the RPA on the volume (on r2SCAN's orbitals) predicts that LiSnCl3 (space group #161) has a RPA atomic volume of 24.52 Å^3/atom.

the RPA on the volume (on PBEsol's orbitals) predicts that NaSbTeO6 (space group #74) has a RPA atomic volume of 14.53 Å^3/atom.

the RPA on the volume (on r2SCAN's orbitals) gives Li3CaCuN2 (space group #74) a RPA atomic volume of 12.83 Å^3/atom.

the RPA on the volume (on r2SCAN's orbitals) predicts that MgInGaTe4 (space group I-4) has a RPA atomic volume of 33.19 Å^3/atom.

the RPA on the volume (on r2SCAN's orbitals) gives CsCl-type ScPt a RPA atomic volume of 17.66 Å^3/atom. In the lab, it shows a volume of 17.48 Å³/atom (diffraction).

the RPA on the volume (on r2SCAN's orbitals) gives Mg4TiN4 (space group #2) a RPA atomic volume of 11.92 Å^3/atom.

the RPA on the volume (on PBEsol's orbitals) predicts that Na2Al2TeS3 (space group Fmm2) has a RPA atomic volume of 22.76 Å^3/atom.

the RPA on the volume (on r2SCAN's orbitals) gives Li3CuV4O12 (space group #5) a RPA atomic volume of 12.06 Å^3/atom.

the RPA on the volume (on r2SCAN's orbitals) predicts that RaMn2Sb2 (space group P-3m1) has a RPA atomic volume of 31.39 Å^3/atom.

the RPA on the volume (on r2SCAN's orbitals) gives Li2Sc(HPO4)(PO4) (space group #4) a RPA atomic volume of 10.58 Å^3/atom.

the RPA on the volume (on r2SCAN's orbitals) gives Ba2SiTe4 (space group P21/m) a RPA atomic volume of 37.07 Å^3/atom.

the RPA on the volume (on r2SCAN's orbitals) gives K5AgI4 (space group #87) a RPA atomic volume of 42.87 Å^3/atom.

the RPA on the volume (on r2SCAN's orbitals) gives Ag3ZrTe4 (space group #215) a RPA atomic volume of 31.97 Å^3/atom.

the RPA on the volume (on r2SCAN's orbitals) predicts that BaTcO3 (space group #221) has a RPA atomic volume of 13.07 Å^3/atom.

the RPA on the volume (on r2SCAN's orbitals) predicts that Li2Cu2ZrSe4 (space group C2/m) has a RPA atomic volume of 19.17 Å^3/atom.

the RPA on the volume (on r2SCAN's orbitals) gives Th2Tc2C3 (space group #12) a RPA atomic volume of 15.54 Å^3/atom.